Calculated properties

With PBE0, we obtain for ScAl7N8 in Cm a theoretical largest spacing between adjacent energy levels near the Fermi level of 6.045 eV and a theoretical energy gap between occupied and unoccupied states of 6.045 eV. Calculations on neutral Seᵢ in chalcopyrite AgAlSe₂ in #122 (32-atom cell) with HSE06@PBE yield a theoretical largest spacing between adjacent energy levels near the Fermi level of 1.963 eV and a theoretical energy gap between occupied and unoccupied states of 1.963 eV. In experiments on undoped AgAlSe2 (I-42d), the band gap is 2.55 eV. Calculations on Te_P in monoclinic GaAl₂PAs₂ in #8 (16.7% Te) with PBEsol yield a theoretical largest spacing between adjacent energy levels near the Fermi level of 1.322 eV and a theoretical energy gap between occupied and unoccupied states of 0.000 eV. Calculations on Nb_Sn (site 1 of 2) in orthorhombic ordered Sn₀.₇₅Ge₀.₂₅O₂ in #65 (1 in 6) with HSE06 (remark: doubtful: the moment doesn't fit the electron count, so bands are partly filled on this k-mesh) yield a theoretical largest spacing between adjacent energy levels near the Fermi level of 2.720 eV, a theoretical energy gap between occupied and unoccupied states of 0.000 eV, a total spin magnetic moment of the cell of 0.750 μ_B and a highest spin magnetic moment among all atomic sites of 0.603 μ_B. Calculations on monoclinic ordered Ge₀.₅Si₀.₅O₂ in #13 with HSE06 yield a theoretical largest spacing between adjacent energy levels near the Fermi level of 4.845 eV and a theoretical energy gap between occupied and unoccupied states of 4.845 eV. With HSE03, we obtain for As substituting for S (site 1 of 2) in 4H-ZnS in P63mc (1 in 16) a theoretical largest spacing between adjacent energy levels near the Fermi level of 2.435 eV and a theoretical energy gap between occupied and unoccupied states of 0.000 eV. Experimentally, undoped ZnS (4H, P63mc) has a band gap of 3.85 eV. With HSE03, we obtain for neutral Moᵢ in wulfenite (PbMoO₄) in #88 (24-atom cell) a theoretical largest spacing between adjacent energy levels near the Fermi level of 1.578 eV and a theoretical energy gap between occupied and unoccupied states of 1.578 eV. With HSE06, we obtain for cubic ordered KI₀.₇₅Cl₀.₂₅ in #221 a theoretical largest spacing between adjacent energy levels near the Fermi level of 5.095 eV and a theoretical energy gap between occupied and unoccupied states of 5.095 eV. With HSE06@PBE, we obtain for triclinic ordered Hf₀.₇₅Zr₀.₂₅O₂ in #1 a theoretical largest spacing between adjacent energy levels near the Fermi level of 6.052 eV and a theoretical energy gap between occupied and unoccupied states of 6.052 eV. Calculations on neutral V_Se (site 2 of 3) in trigonal Cd₅ZnS₃Se₃ in #156 (48-atom cell) with PBE0 yield a theoretical largest spacing between adjacent energy levels near the Fermi level of 2.450 eV and a theoretical energy gap between occupied and unoccupied states of 2.450 eV. Calculations on orthorhombic AlBN₂ in #26 with HSE06 yield a theoretical largest spacing between adjacent energy levels near the Fermi level of 5.471 eV and a theoretical energy gap between occupied and unoccupied states of 5.471 eV. With r2SCAN, we obtain for neutral V_Cd in trigonal CdZn₂S₃ in #156 (24-atom cell) (remark: doubtful: the moment doesn't fit the electron count, so bands are partly filled on this k-mesh) a theoretical largest spacing between adjacent energy levels near the Fermi level of 2.120 eV and a theoretical energy gap between occupied and unoccupied states of 0.000 eV. Calculations on Nb_W in triclinic K₂WO₄ in #2 (1 in 4) with HSE06@PBE yield a theoretical largest spacing between adjacent energy levels near the Fermi level of 4.214 eV, a theoretical energy gap between occupied and unoccupied states of 1.598 eV, a total spin magnetic moment of the cell of 0.999 μ_B and a highest spin magnetic moment among all atomic sites of 0.374 μ_B. Calculations on InGaAl2O6 in R3 with SCAN yield a theoretical largest spacing between adjacent energy levels near the Fermi level of 3.725 eV and a theoretical energy gap between occupied and unoccupied states of 3.725 eV. With HSE03, we obtain for trigonal ordered In₀.₅Al₀.₅P in #156 a theoretical largest spacing between adjacent energy levels near the Fermi level of 2.136 eV and a theoretical energy gap between occupied and unoccupied states of 2.136 eV. When In0.5Al0.5P (alloy, F-43m) is measured, the smallest direct gap is 2.69 eV (film, 5 K). Calculations on Pb_Ga in rhombohedral ordered Ga₀.₅Al₀.₅N in #160 (1 in 7) with HSE06 yield a theoretical largest spacing between adjacent energy levels near the Fermi level of 1.675 eV, a theoretical energy gap between occupied and unoccupied states of 0.441 eV, a total spin magnetic moment of the cell of 0.973 μ_B and a highest spin magnetic moment among all atomic sites of 0.208 μ_B.